Calculated properties

## SnGaInZnN₄ (P4̄2₁m, tetragonal)
r2SCAN results
formation energy per atom: -0.20 eV per atom

## La₇O₁₆ (Cm, monoclinic)
r2SCAN results
formation energy per atom: -2.81 eV per atom

## FeAsO₄ (ferric arsenate) (P1̄, triclinic)
r2SCAN+U+rVV10 results
formation energy per atom: -1.52 eV per atom
experiment: FeAsO4 (P21/c): formation enthalpy -899 kJ/mol (298.15 K, calorimetry)

## Hg3Ga2S6 (C2), no spin
r2SCAN results
formation energy per atom: -0.48 eV per atom

## Tl2Ge7S8 (P21/c)
vdW-DF3-opt2 results
formation energy per atom: -0.32 eV per atom

## MoAl₇Ag₇RbF₃₂ (P1, triclinic)
r2SCAN results
formation energy per atom: -2.94 eV per atom

## NbRbB₂O₆ (Pc, monoclinic)
r2SCAN results
formation energy per atom: -2.70 eV per atom

## CsSc4Ir12Be2Ge2 (I4/mmm)
r2SCAN results
formation energy per atom: -0.54 eV per atom

## KDySe2 (R-3m)
r2SCAN+rVV10 results
formation energy per atom: -2.06 eV per atom

## GeSb₆Te₂ (P3̄m1, trigonal)
r2SCAN+D4 results
formation energy per atom: 0.02 eV per atom

## kesterite copper zinc silicon sulfide (I4̄, tetragonal)
r2SCAN results
formation energy per atom: -0.68 eV per atom

## Zn₃₀OTe₂₃S₆ (P1, triclinic)
HSEsol results
formation energy per atom: -0.64 eV per atom